Calculated properties

Within PBEsol, Sc3In2N5 (space group R-3m) (+1.6% biaxial strain in the (0001) plane, other dimensions held) is found to have a calculated minimum direct energy gap of 1.242 eV. Sr2Bi2O4BrCl (space group Amm2) (-1.5% biaxial strain in the (001) plane) was studied in PBEsol, where its calculated minimum direct energy gap equals 3.309 eV. Within HSE06@PBE, SiC5 (space group No. 156) is found to have a calculated minimum direct energy gap of 4.543 eV. ordered Hf0.5Zr0.25Ti0.25O2 (space group No. 21) was studied in PBEsol, where its calculated minimum direct energy gap equals 3.061 eV. Within PBE+D3, TeSnO4 (space group No. 65) is found to have a calculated minimum direct energy gap of 1.766 eV. CdZn2Se3 (space group No. 156) was studied in vdW-DF-cx, where its calculated minimum direct energy gap equals 0.871 eV. Within PBEsol, MgGeO3 (space group Cm) (+1% uniaxial strain along [100], other dimensions held) is found to have a calculated minimum direct energy gap of 0.308 eV. In the lab, unstrained MgGeO3 (Pbca) shows an optical gap of 5.68 eV (polycrystal, 295 K, diffuse reflectance). ordered Hg0.5Zn0.5CO3 (space group No. 148) was studied in PBE, where its calculated minimum direct energy gap equals 2.381 eV. Within GFN1-xTB (tight binding), Ge3Si7 (space group Cm) (-1% biaxial strain in the (100) plane) is found to have a calculated minimum direct energy gap of 0.776 eV. marcasite FeS2 (space group No. 58) (under biaxial strain of +3% in the (001) plane, other dimensions fixed) was studied in GW (G₀W₀@PBEsol) (remark: doubtful: the step to a band edge, which was taken from another method's bands, may not hold here), where its calculated minimum direct energy gap equals 0.926 eV. LiScO2 (space group No. 92) (in the LiAlO2 lattice) was studied in PBEsol, where its calculated minimum direct energy gap equals 4.398 eV. Within GLLB-SC, Sr3SiSe (space group P3m1) is found to have a calculated minimum direct energy gap of 1.786 eV. Within LDA, ordered SnS1.75Se0.25 (space group No. 6) is found to have a calculated minimum direct energy gap of 0.735 eV. Within PBE0, Y3Sc2In3N8 (space group No. 8) is found to have a calculated minimum direct energy gap of 2.949 eV. Within LDA, ordered CdS0.5Te0.5 (space group No. 156) ((0001) in-plane biaxial strain of +3%) (remark: doubtful: the gap is so narrow that the bands may be crossed or inverted) is found to have a calculated minimum direct energy gap of 0.026 eV. Within HSE06, In3AlB2N6 (space group Cm) (on the lattice of Ga3AlB2N6) is found to have a calculated minimum direct energy gap of 2.197 eV. half-Heusler TaFeSb (space group F-43m) was studied in PBEsol0, where its calculated minimum direct energy gap equals 3.101 eV. Within BLYP, Ba2PbHf3O9 (space group No. 123) (pressure: 5 GPa) is found to have a calculated minimum direct energy gap of 3.748 eV. Within HSE06, ordered GaP0.5As0.5 (space group No. 216) is found to have a calculated minimum direct energy gap of 1.863 eV. When GaP0.5As0.5 (alloy, F-43m) is measured, the smallest direct gap is 2.04 eV (polycrystal, 1e+17 carriers per cm³, 300 K, electroreflectance). YInN2 (space group Cmmm) was studied in B3LYP, where its calculated minimum direct energy gap equals 2.442 eV. ordered GaTe0.75S0.25 (space group No. 156) was studied in GW (G₀W₀@PBE), where its calculated minimum direct energy gap equals 0.705 eV. KNbO3 (space group No. 221) was studied in PBE0, where its calculated minimum direct energy gap equals 4.162 eV. LaAlPAs (space group No. 25) was studied in PBE, where its calculated minimum direct energy gap equals 0.375 eV. BiSb3S3Te3 (space group No. 160) (uniaxial strain ε = -3% along [100]) was studied in rVV10, where its calculated minimum direct energy gap equals 0.305 eV. ordered Bi2Se1.5Te1.5 (space group No. 6) (under biaxial strain of +1.5% in the (001) plane, other dimensions fixed) was studied in HSE06, where its calculated minimum direct energy gap equals 1.166 eV. ordered Mo0.5W0.5Te2 (space group No. 187) was studied in PBE0, where its calculated minimum direct energy gap equals 1.972 eV. Within HSE06, Li5F3Cl2 (space group R-3m) is found to have a calculated minimum direct energy gap of 6.238 eV. stishovite (SiO2) (pressure: 12 GPa) was studied in GW (G₀W₀@PBE), where its calculated minimum direct energy gap equals 8.512 eV. Experimentally, SiO2 (P42/mnm) at ambient pressure has an optical gap of 8.75 eV (single crystal, 290 K, optical absorption threshold). Within PBE, TlPbI3 (space group Pm-3m) (at 2 GPa) is found to have a calculated minimum direct energy gap of 1.032 eV. Measurements on TlPbI3 (Cmcm) at ambient pressure find a band gap of 2.25 eV (single crystal). Within r2SCAN+rVV10, ordered MoS0.75Te1.25 (space group No. 6) is found to have a calculated minimum direct energy gap of 1.029 eV. beta-CsCl (pressure: 2 GPa) was studied in PBE, where its calculated minimum direct energy gap equals 5.247 eV. Experiment gives CsCl (Pm-3m) at ambient pressure a band gap of 8.3 eV. Within HSE06, HfZrSi2O8 (space group Pm) (on the lattice of HfZrTi2O8) is found to have a calculated minimum direct energy gap of 6.022 eV.